Calculated properties

When Zr2SiC3 (Cm) is calculated with PBEsol, the average DOS within approximately ±0.2 eV of the Fermi level is 0.413 states/eV per atom.
When Cd2ZnS3 (I-4m2) (+2% [100] uniaxial strain) is calculated with PBEsol, the average volume per atom is 23.0 Å3/atom.
We ran PBE on VMn2Al (P42/mmc) (remark: doubtful) and found that its mass per unit volume is 6.328 g/cc, its avg. NN distance r_NN is 2.498 Å, its unit-cell edge length a is 5.831 Å and its lattice parameter c is 5.797 Å.
When ordered CoNiSi0.5Ge0.5 (P-6m2) (pressure: 2 GPa) is calculated with PBE, the average volume per atom is 11.2 Å3/atom.
When TaNb3O8 (Cmmm) is calculated with r²SCAN, the formation energy per atom is -2.78 eV/atom.
When ordered Ba0.8Ca0.2ZrO3 (Cmmm) (+2% [001] uniaxial strain) is calculated with PBE, the energy relative to the unstrained structure is 4.500 meV per atom and the longitudinal stress in uniaxial tension (+) or compression (−) is 4.715 GPa.
We ran PBE on Ni2RhCo (Fm-3m) and found that its average DOS within approximately ±0.2 eV of the Fermi level is 1.667 states/eV per atom, its avg. Fermi velocity v_F is 1.837 10⁵ m/s, its degree of spin polarisation around E_F is -57.74 % and its largest local spin magnetic moment μ_spin is 1.885 μ_B.
We ran PBE on CuNiF4 (Cmmm) (remark: doubtful) and found that its magnetization M is 0.17 μ_B/atom.
We ran revTPSS on Na5CoSO2 (P4/mmm) ((001)-plane biaxial strain: -0.5%) and found that its largest local spin magnetic moment μ_spin is 1.765 μ_B.
When ordered Mg0.5Zn0.5Sc2O4 (F-43m) (-2.4% [001] uniaxial strain) is calculated with rev-vdW-DF2, the hole effective mass (harmonic mean over directions) is 1.262 m₀.
We ran PBEsol on La3In4Ge (I4/mcm) ((110)-plane biaxial strain: +1.5%) and found that its unit-cell edge length a is 8.522 Å, its lattice parameter c is 12.18 Å, its mass per unit volume is 7.130 g/cc, its avg. NN distance r_NN is 3.027 Å, its d_min(In–first shell) is 2.938 Å and its maximum distance from In to its first-shell neighbors is 3.589 Å. In the lab, unstrained La3In4Ge (I4/mcm) shows a = 8.517, c = 11.902 Å (single crystal, single-crystal X-ray diffraction).
When ordered GaTe0.25Se0.25S0.5 (P3m1) is calculated with PBE+D3(BJ), the formation energy per atom is -0.54 eV/atom.
When PdNiGeSi (P21/m) ((001)-plane biaxial strain: +3%) is calculated with CHGNet 0.3.0 (machine-learned potential), the average volume per atom is 14.5 Å3/atom.
We ran PET-MAD-S 1.6 (machine-learned potential) on ordered Ga0.5Al0.5Sb (P3m1) and found that its average volume per atom is 29.2 Å3/atom.
When NaP2BiSe6 (P21) is calculated with PET-OMat-S (machine-learned potential), the Voigt–Reuss–Hill shear modulus is 8.76 GPa, the E_Hill is 22.35 GPa, the ν_VRH is 0.276, the polycrystalline longitudinal sound velocity is 2.445 km s⁻¹, the isotropic aggregate V_S is 1.360 km s⁻¹ and the Debye temperature from elastic constants is 150.4 K.
When MoSeTe (P-3m1) is calculated with PBE, the theoretical band gap E_g is 0.56 eV.